We ran DD-RSH-CAM with spin-orbit coupling on Ca2PbSi3O9 (P-1) and found that its calculated VBM–CBM gap is 7.10 eV. When orthorhombic MgGeN₂ (Pna2₁) is calculated with an optimally tuned hybrid with spin-orbit coupling, the calculated VBM–CBM gap is 4.68 eV. In experiments on MgGeN2 (Pna21), the band gap is 4.28 eV (film, optical transmittance). We ran r²SCANh on Mg4TeSe2S (Pmn21) and found that its calculated VBM–CBM gap is 3.89 eV. We ran HSE06 on sodalite-type Ca₄Al₆O₁₃ and found that its calculated VBM–CBM gap is 5.60 eV. We ran r²SCAN on sodium nickel phosphide (NaNi₄P₂) (P4₂/mnm) and found that its calculated VBM–CBM gap is 0.00 eV. When Ni2V4O9 (Cc) is calculated with HSE06, the calculated VBM–CBM gap is 1.91 eV. We ran r²SCAN on magnesium iron germanide (MgFe₆Ge₆) (P6/mmm) and found that its calculated VBM–CBM gap is 0.00 eV. When barium bismuth selenide (BaBiSe₃) (P2₁2₁2₁) is calculated with HSE06, the calculated VBM–CBM gap is 1.28 eV. In experiments on BaBiSe3 (P212121), the band gap is 0.9 eV (orthorhombic BaBiSe3 type, powder, 300 K, diffuse reflectance). When LiGdCl4 (I41/a) is calculated with HSE06, the calculated VBM–CBM gap is 5.82 eV. When calcium bismuth hydride (Ca₂BiH) (P4/nmm) is calculated with HSE06, the calculated VBM–CBM gap is 0.85 eV. When potassium silver iridium chloride (K₂AgIrCl₆) (P-3m1) is calculated with HSE06, the calculated VBM–CBM gap is 3.27 eV. We ran HSE06 on YZnPO (R-3m) and found that its calculated VBM–CBM gap is 2.02 eV. We ran HSE06 on MgSO₃ (R-3) and found that its calculated VBM–CBM gap is 6.44 eV. We ran r²SCAN+rVV10 on Zn3Ti2O7 (Cmc21) and found that its calculated VBM–CBM gap is 2.93 eV. We ran HSE06 on Cu₃PS₄ (Pmn2₁) and found that its calculated VBM–CBM gap is 2.47 eV. We ran DD-RSH-CAM with spin-orbit coupling on LaAgOTe (P4/nmm) and found that its calculated VBM–CBM gap is 2.44 eV. We ran HSE06 on cadmium beryllium telluride (CdBeTe₂) (I-42d) and found that its calculated VBM–CBM gap is 2.73 eV. When LiGe₃SbTe₅ (R3m) is calculated with DD-r²SCANH with spin-orbit coupling, the calculated VBM–CBM gap is 0.70 eV. When tantalum selenide (TaSe₄) (P4/mcc) is calculated with r²SCAN+rVV10, the calculated VBM–CBM gap is 0.00 eV. We ran HSE06 on 1T-ZrS₂ (P-3m1) and found that its calculated VBM–CBM gap is 1.67 eV. In the lab, it shows a band gap of 1.68 eV (1T). We ran r²SCAN on TiGe2 (Cmcm) (no spin) and found that its calculated VBM–CBM gap is 0.00 eV. Experimentally, TiGe2 (Fddd) has a band gap of 0 eV (metallic, no gap). When SrP3 (C2/m) is calculated with r²SCAN, the calculated VBM–CBM gap is 0.58 eV. When hexagonal Bi2Ge2Te5 (P-3m1) is calculated with HSE06 (remark: without spin-orbit coupling), the calculated VBM–CBM gap is 0.78 eV. We ran r²SCAN on lanthanum magnesium zinc phosphide (LaMg₂ZnP₃) (P6₃/mmc) and found that its calculated VBM–CBM gap is 0.79 eV. When copper hafnium telluride (Cu₄HfTe₄) (P-43m) is calculated with r²SCAN, the calculated VBM–CBM gap is 1.54 eV. When Cs3Ta(O2)4 (I-42m) is calculated with HSE06, the calculated VBM–CBM gap is 5.31 eV. When the Pd-Au-Tl compound PdAuTl₂ (P-3m1) is calculated with r²SCAN, the calculated VBM–CBM gap is 0.00 eV. We ran HSE06 on Cd3Ru2O9 (P-1) and found that its calculated VBM–CBM gap is 1.63 eV. When ordered MgTe₀.₅Se₀.₅ (R3m) is calculated with DD-r²SCANH with spin-orbit coupling, the calculated VBM–CBM gap is 3.16 eV. When gallium aluminum nitride (GaAl₂N₃) (Cm) is calculated with G0W0 with spin-orbit coupling, the calculated VBM–CBM gap is 5.26 eV. When GaAl2N3 (alloy, P63mc) is measured, the band gap is 4.87 eV (film, optical transmittance and reflectance). When NaCl-type SrTe is calculated with r²SCAN+rVV10, the calculated VBM–CBM gap is 2.08 eV. Experimentally, it has a smallest direct gap of 3.6 eV (optical spectroscopy). We ran HSE06 on Al2SnO4F2 (Pnma) and found that its calculated VBM–CBM gap is 5.03 eV.